## monoclinic yttrium sesquioxide, +2.25% uniaxial strain along [100], other dimensions held
r²SCAN results
computed smallest direct gap: 4.737 eV
observed: unstrained Y2O3 (Ia-3): band gap = 5.6 eV (approximate value)

## tetragonal Pt₄ScY₃ (P4/mmm, No. 123)
HSE06 results
computed band gap: 0.0 eV

## ZrSiCSn (P3m1)
MACE-MPA-0 (machine-learned potential) results
remark: without LO-TO splitting
highest zone-center phonon: 679 cm-1

## orthorhombic Te₂TiZr₂ (Cmcm, No. 63)
rVV10 results
density of states within about 0.4 eV of the Fermi level: 0.818 states/eV per atom
shear modulus (Hill average): 30.27 GPa
Young's modulus (Hill average): 74.99 GPa
highest zone-centre vibration of the computed cell: 222.8 cm⁻¹
energy of mixing from Zr3Te2 and Ti3Te2 in the I4/mmm structure: 33.96 meV/atom
Poisson's ratio (Hill average): 0.239

## tetragonal Al₂AsP (P4̄m2, No. 115), -2% biaxial strain in the (110) plane
r²SCAN results
strain normal to the (110) plane: 1.885 %

## MnRh2Ga (Fm-3m), +1.5% uniaxial strain along [001]
HSEsol results
density of states within about 0.2 eV of the Fermi level: 0.278 states/eV per atom
spin polarisation near the Fermi level: 11.76 %
largest spin moment on one atom: 4.166 μB
energy relative to the unstrained cell: 1.871 meV/atom
uniaxial stress, positive in tension: 2.972 GPa

## TaO (R-3m)
LDA results
remark: without LO-TO splitting
highest zone-center phonon: 350 cm-1

## orthorhombic cobalt monoboride (Pnma, No. 62)
LDA results
volume: 7 Å³/atom
observed: volume = 7.86 Å³/atom (diffraction)

## trigonal SeTaTe₃Zr (P3m1, No. 156), +1% biaxial strain in the (0001) plane
r2SCAN+SOC results
density of states within about 0.2 eV of the Fermi level: 0.491 states/eV per atom

## NaBaScWO6 (F-43m)
GGA-PBEsol results
static dielectric constant: 82

## MgPt2Al (I4/mmm)
r2SCAN+SOC results
density of states within about 0.2 eV of the Fermi level: 0.231 states/eV per atom
mean Fermi velocity: 9.830 10⁵ m/s

## W3Se4Te2 (P-3m1)
vdW-DF2 results
formation energy: 0.0 eV/atom

## tetragonal Ga₂GeZr (P4/mmm, No. 123)
GGA-PBEsol results
density: 7.359 g/cm³
mean distance to the nearest neighbour: 2.850 Å
lattice constant a: 4.030 Å
lattice constant c: 4.214 Å
mean distance from the Ge site to its 12 nearest neighbours: 2.894 Å

## BaAgGa3 (I4mm), +2.4% biaxial strain in the (001) plane
MACE-MPA-0 (machine-learned potential) results
volume: 24 Å³/atom

## KNaC2N2 (C2/c)
LDA results
remark: doubtful: it includes the strain energy of another functional's geometry
energy of mixing from NaCN and KCN in the Pmmn structure: -2.420 meV/atom

## rhombohedral Ge₄SnTe₅ (R3̄m, No. 166)
r²SCAN results
volume: 28 Å³/atom

## cubic Cl₆Cs₂IrRb (Fm3̄m, No. 225)
r²SCAN results
formation energy: -1.7 eV/atom

## FeRuRhGe (F-43m)
PBEsol+SOC results
density of states within about 0.2 eV of the Fermi level: 0.805 states/eV per atom
largest spin moment on one atom: 3.000 μB
largest orbital moment on one atom, in size: 0.080 μB

## NaO2Cl (C2/c), +1% uniaxial strain along [001]
GGA-PBEsol results
lowest optical phonon at the zone centre (negative if imaginary): 64.80 cm⁻¹
mean electronic relative permittivity: 2.677
long-wavelength refractive index (mean over directions): 1.636

## Pd2NiSn4 (R-3m)
r²SCAN results
lowest optical phonon at the zone centre (negative if imaginary): 67.35 cm⁻¹

## hexagonal cobalt monotelluride (P6₃/mmc, No. 194)
PET-OMat-S (machine-learned potential) results
volume: 17 Å³/atom

## Al2BSb3 (I-4m2)
LDA results
volume: 24 Å³/atom

## monoclinic AgBa₂Cu₃O₄ (C2/m, No. 12)
r²SCAN results
electron effective mass: 0.40 m_e

## AgRh3Cu6 (Pm)
LDA results
remark: doubtful: it includes the strain energy of another functional's geometry
formation energy: 0.1 eV/atom